Computed values

InB₃As₄ (Cm, #8); HISS; computed lowest direct bandgap 1.132 eV
AuRbSeTe₂ (C2/c, #15); DD-RSH-CAM; computed lowest direct bandgap 1.386 eV
InSb₃STe₅ (Pm, #6); HISS; computed lowest direct bandgap 0.934 eV
Na₂K₃RbAs₂ (P3m1, #156), uniaxial strain ε = -2% along [112̄0]; DFT-HSE06; computed lowest direct bandgap 0.667 eV; elastic strain energy 1.267 meV atom⁻¹; σ (uniaxial, tension positive) -0.611 GPa
LiNbO3-type MgTiO3 (R3c), +2% uniaxial strain along [11-20]; r2SCAN+D3(BJ)-ATM; computed lowest direct bandgap 4.018 eV [measured: unstrained MgTiO3 (R-3): band gap = 3.7 eV (298 K)]
TiPbO₃ (P2₁/m, #11), biaxially strained by +3% in the (100) plane; DD-PBE0+SOC; computed lowest direct bandgap 4.305 eV
HgGa2S2Se2 (C2), at 3 GPa; GW (G0W0@r2SCAN); computed lowest direct bandgap 2.490 eV
Sn₃S₄Se₂ (C2/m, #12), uniaxial strain ε = -1.5% along [010]; mBEEF; computed lowest direct bandgap 1.511 eV
SiH3Br (Cmc21), at 2 GPa; TASK; computed lowest direct bandgap 6.597 eV
Mg3CdSTe3 (R3m), on the lattice of Mg3ZnSTe3; DFT-HSE06; computed lowest direct bandgap 2.623 eV
alpha-SnS, under an applied pressure of 4.5 GPa; DFT-PBEsol (remark: doubtful: the gap is so narrow that the bands may be crossed or inverted); computed lowest direct bandgap 0.305 eV [measured: SnS (alpha-SnS, orthorhombic Pnma) at ambient pressure: smallest direct gap = 1.3 eV (single crystal, 300 K, spectroscopic ellipsometry)]
Pb₄SSe₂Te (P4/mmm, #123); revTPSS (remark: doubtful: the gap is so narrow that the bands may be crossed or inverted); computed lowest direct bandgap 0.140 eV
Y₂Se₃ (C2/c, #15), at the lattice parameters of Sc₂Se₃; GAM; computed lowest direct bandgap 0.923 eV
LiTaF6 (C2/m); DFT-HSE06; computed lowest direct bandgap 8.516 eV
InLiCs₂Cl₆ (P3̄m1, #164), uniaxial strain ε = +1.5% along [11̄00]; DFT-HSE06; computed lowest direct bandgap 5.090 eV; elastic strain energy 0.401 meV atom⁻¹; σ (uniaxial, tension positive) 0.277 GPa
AuCs₅O₂S (P4/mmm, #123); DFT-HSE06; computed lowest direct bandgap 2.392 eV
MgCN2 (R-3m); GW (G0W0@r2SCAN); computed lowest direct bandgap 6.742 eV
Sc₃LuS₄F₄ (I4mm, #107), biaxially strained by +0.75% in the (110) plane; DFT-HSE06; computed lowest direct bandgap 1.687 eV; elastic strain energy 0.885 meV atom⁻¹; average in-plane normal stress (+ tensile, − compressive) 1.306 GPa
GaAl3N4 (Cm), -1% biaxial strain in the (001) plane; DFT-r2SCAN; computed lowest direct bandgap 4.213 eV [measured: Al0.75Ga0.25N (alloy, wurtzite, P63mc): band gap = 5.25 eV (film, 300 K, deep-UV photoluminescence)]
Ag₂CaSe₂ (P3̄m1, #164), at the lattice parameters of CaAg₂Te₂; SCAN+rVV10; computed lowest direct bandgap 0.784 eV
GaCd₂AgTe₄ (I4̄2m, #121), biaxially strained by -0.5% in the (001) plane; DFT-r2SCAN; computed lowest direct bandgap 0.955 eV
Ta₂O₅ (Pmmn, #59), under an applied pressure of 20 GPa; DFT-HSE06; computed lowest direct bandgap 4.301 eV [measured: Ta2O5 (Amm2) at ambient pressure: band gap = 4.0 eV (powder, diffuse reflectance)]
Zn₃MgS₂Te₂ (C2, #5), uniaxial strain ε = -0.8% along [100]; WC; computed lowest direct bandgap 1.476 eV
Cd₂Pb₂S₃Te (Cm, #8), uniaxial strain ε = -0.8% along [010]; PBE0; computed lowest direct bandgap 2.328 eV